formula	symmetry	system	method	remark	result	experimental value
MgLaPd2Al	I-4m2	-	HSE06	-	calculated band gap 0.00 eV	-
YNi2In4	I4/mmm	-	r2SCAN	-	resistivity from phonons at 300 K (along c) 78.67 μΩ cm; electron-phonon coupling constant λ 0.665; electrons' mean free path at 300 K 2.919 nm	-
IrSnSe<sub>4</sub>	C2/m	-	rVV10	-	lowest optical phonon at the zone centre (negative if imaginary) 58.01 cm⁻¹	-
Al<sub>3</sub>B<sub>2</sub>P<sub>5</sub>	R3m	-	r2SCAN	-	mean electron mass 0.36 electron masses	-
Cs<sub>3</sub>AuSeS	R3c	-	r2SCAN+D3(BJ)	-	volume 41.6 Å³ per atom	-
BaIrGe	P4/nmm	-1.5% isotropic strain within the (001) plane	SevenNet-0 (machine-learned potential)	-	volume 28.9 Å³ per atom	-
Al<sub>6</sub>P<sub>2</sub>As<sub>3</sub>Sb	Pmm2	-	mTASK	-	hole mass (harmonic mean over directions) 0.339 m_e	-
wurtz-stannite MnCu<sub>2</sub>SiS<sub>4</sub>	-	-	TASK	-	largest spin moment on one atom 4.429 μB	ordered moment = 4.1 μB (for Mn, 2 K, neutron powder diffraction)
Zn2Ga2O5	R3m	-	HSE06	-	calculated band gap 3.01 eV	-
BaCuPF	P4/nmm	-	HISS	-	elastic constant C33 94.31 GPa; elastic constant C44 44.26 GPa; Poisson's ratio (Hill average) 0.274; longitudinal speed of sound in a polycrystal 4.586 km/s; transverse speed of sound in a polycrystal 2.561 km/s; elastic Debye temperature 316.2 K	-
Cs<sub>2</sub>CaH<sub>2</sub>F<sub>2</sub>	I4/mmm	-	r2SCAN+D3(BJ)	-	calculated band gap 3.95 eV	-
CaPtLi2	P4/mmm	-	r2SCAN+SOC	doubtful	mean Fermi velocity 5.042 10⁵ m/s	-
RbK2H2F	I4/mmm	+0.75% biaxial strain in the (001) plane	optB88-vdW	-	energy relative to the unstrained cell 0.223 meV/atom; mean in-plane stress, positive in tension 0.380 GPa	-
vanadium(II) oxide (VO)	P4/nmm	sheared by +0.75% between the [100] and [001] axes	HSEsol	doubtful: the cell may not be fully relaxed	density of states within about 0.2 eV of the Fermi level 0.466 states/eV per atom; mean Fermi velocity 5.073 10⁵ m/s; energy relative to the unstrained cell -0.256 meV/atom; shear stress -0.897 GPa	-
LuTi<sub>2</sub>Ga<sub>4</sub>	I4/mmm	-	HSE06	-	lowest optical phonon at the zone centre (negative if imaginary) 81.00 cm⁻¹	-
Mg2Zn3Se4Te	Imm2	at 6 GPa	r2SCAN	without LO-TO splitting	top optical phonon 367 cm⁻¹	-
Si	Ia-3	-2.4% biaxial strain in the (001) plane	r2SCAN	-	density 2.643 g/cm³; strain normal to the (001) plane 1.063 %	Si (Si-III (gamma), cubic, Ia-3): density = 2.559 g/cm³ (metastable, after pressure release)
LaFe2SiP	I4mm	-	HSE06	-	calculated band gap 0.00 eV	-
PtNiGe2Si2	R-3m	-	r2SCAN	without LO-TO splitting	top optical phonon 300 cm⁻¹	-
Re2FeSn3	Cmmm	-	HSE12s	-	density of states within about 0.2 eV of the Fermi level 0.332 states/eV per atom; spin polarisation near the Fermi level -9.17 %; largest spin moment on one atom 3.378 μB	-
barium gallate (BaGa<sub>2</sub>O<sub>4</sub>)	Fd-3m	-	r2SCAN+D4	-	mean electronic relative permittivity 4.149; long-wavelength refractive index (mean over directions) 2.037; birefringence (extraordinary less ordinary index) 0.000	-
RhAl3	P4/nmm	-	MS2	-	density of states within about 0.2 eV of the Fermi level 0.416 states/eV per atom	-
Ba<sub>2</sub>ZnGe	Amm2	-	MACE-MPA-0 (machine-learned potential)	-	shear modulus (Hill average) 12.90 GPa; Young's modulus (Hill average) 33.16 GPa; Poisson's ratio (Hill average) 0.286; longitudinal speed of sound in a polycrystal 2.953 km/s; transverse speed of sound in a polycrystal 1.617 km/s; elastic Debye temperature 164.5 K	-
RbLaO2	P63/mmc	-	r2SCAN+D4	without LO-TO splitting	top optical phonon 440 cm⁻¹	-